[DFT (r2SCAN)] magnesium monoxide (P4_2/mnm), -1.5% strain applied along the [110] axis: average volume per atom = 12 Å³ per atom; vs measured: unstrained MgO (Fm-3m): volume 9.34 Å³/atom (diffraction)
[DFT (r2SCAN)] MgCd2Sc6In3 (C2/m): average volume per atom = 22 Å³ per atom